First-principles data

compound  symmetry  system  functional  remark  result  experimental value
Ti2NbSnS8  P-1  -  PBE+D3(BJ)  -  ΔHf -1.05 eV/atom  -
AgLiSe  P2₁  Liᵢ[0] center, cell size N_atoms = 24  GGA-PBEsol  -  calculated widest gap in the density of states around EF 0.371 eV; calculated energy gap between occupied and unoccupied states 0.000 eV  -
FePdV₂  P4/mmm  neutral vanadium antisite on the Fe site, 32-atom host supercell, chemical potentials taken from the elemental phases  PET-OMat-S (machine-learned potential)  -  E_form 0.50 eV  -
AlGaSb₂  Cm  -  r²SCAN  -  ΔHf -0.24 eV/atom  -
AlInSb₂  P3m1  Al(Sb)[0] center (next to 1 Al and 3 In), cell size N_atoms = 36  LDA  -  total spin magnetic moment of the cell 0.004 Bohr magnetons; maximum local spin moment 0.000 Bohr magnetons  -
BiS₂Sb₃Se₂Te₂  -  nanosheet  PET-OMat-S (machine-learned potential)  -  E_mix (reference: BiSb₃Se₄Te₂ and BiSb₃S₄Te₂ sheets of the same type) 4.714 meV/atom  -
B20 iron monosilicide  -  -  LAK  -  calculated energy band gap 0.58 eV  band gap = 0.04 eV (approximate value, correlation-induced gap)
Mg₂O₇Zn₅  R3m  -  GGA-PBEsol  -  lattice parameter a 3.225 Å; unit cell dimension c 55.01 Å  -
GaF₃ (gallium trifluoride)  R3̄c  Cuᵢ[0] center, supercell of 32 atoms, under gallium-rich conditions  SevenNet-l3i5 (machine-learned potential)  -  E_form 2.65 eV  -
SbScSeTe₂  R3m  -  PBE+D3(BJ)  -  ΔHf -0.77 eV/atom  -
MoTe₄W  Cm  nanosheet, 4L  LDA  doubtful  EA 4.20 eV  -
rock-salt lithium bromide  -  -  GGA-PBE  -  ⟨ε∞⟩ 3.419; directionally averaged long-wavelength refractive index 1.849; linear birefringence (e-ray index minus o-ray index) 0.000  electronic permittivity = 3.161, refractive index = 1.784 (at 589.3 nm)
Ta3Ge4Si2  C222  -  SevenNet-l3i5 (machine-learned potential)  without LO-TO splitting  highest phonon wavenumber at q = 0 (without LO–TO splitting) 353 1/cm  -
cubic gallium(III) phosphide (110)  -  t_film = 5.8 Å  GGA-PBEsol  -  EA 5.09 eV  electron affinity = 3.74 eV ((110) face, photoemission ionisation energy less the band gap)
Ge₃Sn  Pmn2₁  -  r²SCAN  -  lattice parameter a 4.166 Å; length of lattice vector b 13.69 Å; unit cell dimension c 7.223 Å  -
AlAs₃GaIn (112̄0)  P3m1  t_film = 6.2 Å  GGA-PBE  -  mean nearest-neighbor separation 2.504 Å; vertical distance between the film's topmost and bottommost nuclei 4.929 Å; minimum nearest-neighbour distance 2.451 Å  -
IKPtS₆  P312  -  GGA-PBEsol  -  lattice parameter a 6.164 Å; unit cell dimension c 7.381 Å; crystallographic density Dx 3.785 g/cc; mean nearest-neighbor separation 2.459 Å; minimum nearest-neighbour distance 2.347 Å  -
Li (metallic lithium)  P3̄m1  Sc(Li) center, 1 out of 72  GGA-PBEsol  -  D(E) averaged from about 0.4 eV below to about 0.4 eV above EF 0.503 states/eV per atom  -
AsPRu (100)  Pmn2₁  t_film = 4.4 Å  LDA  doubtful: it includes the strain energy of another functional's geometry  surface formation energy 1.93 J/m2  -
hexagonal GST124 (101̄1)  -  t_film = 11.2 Å  GGA-PBE  doubtful  D(E) averaged from about 0.2 eV below to about 0.2 eV above EF 0.394 states/eV per atom  -
rutile hafnium dioxide (100)  P4₂/mnm  t_film = 12.1 Å  GGA-PBEsol  -  calculated energy band gap 3.90 eV  bulk HfO2 (monoclinic, P21/c): band gap = 6.0 eV (approximate)
wurtzite cadmium(II) sulfide (112̄0)  P6₃mc  t_film = 4.1 Å  MACE-MPA-0 (machine-learned potential)  -  surface formation energy 0.24 J/m2  -
NbO₇ScY₂ (010)  Cm  t_film = 14.4 Å  GGA-PBE  -  mean nearest-neighbor separation 1.965 Å; vertical distance between the film's topmost and bottommost nuclei 13.02 Å; minimum nearest-neighbour distance 1.820 Å  -
Al5PAs3Sb  R3m  (11-20) surface, 6.1 Å film  LDA  doubtful: it includes the strain energy of another functional's geometry  surface formation energy 0.93 J/m2  -
SeTeV  P3̄m1  nanosheet, 2L  LDA  doubtful  D(E) averaged from about 0.2 eV below to about 0.2 eV above EF 0.376 states/eV per atom; spin polarisation in the vicinity of the Fermi level -23.94 %  -
hcp La  P63/mmc  (10-10) surface, 9.5 Å film  r²SCAN  -  E_vac − EF 3.08 eV  La (α, hexagonal, P63/mmc): work function = 3.5 eV
chalcopyrite CuInS2  I-42d  Zn substituting for Cu, 1 in 8  SevenNet-l3i5+D3(BJ) (machine-learned potential)  -  energy of substitution -0.45 eV  -
CdMg₂O₄Zn  R3m  -  LAK  -  calculated minimum direct energy gap 2.102 eV  -
HfTiO₄ (hafnium titanate)  P2₁2₁2  -  GGA-PBEsol  -  cell volume per atom 11.2 Å3/atom  -
Co₄Fe₆NiPt  C2/m  -  r²SCAN  doubtful: it includes the strain energy of another functional's geometry  E_mix (ref. Fe₃Co₂Ni and Fe₃Co₂Pt, both Cmmm) -8.022 meV/atom  -
c-silicon (111)  -  d_slab = 6.3 Å, hydrogen termination  rSCAN  doubtful: it includes the strain energy of another functional's geometry  surface formation energy with respect to the bulk and H₂ molecules 0.097 J/m2  -
MoReS₈Sn₂  P3m1  Vac(S)[0] center (site 1 of 8), cell size N_atoms = 36  LDA  -  D(E) averaged from about 0.4 eV below to about 0.4 eV above EF 0.341 states/eV per atom  -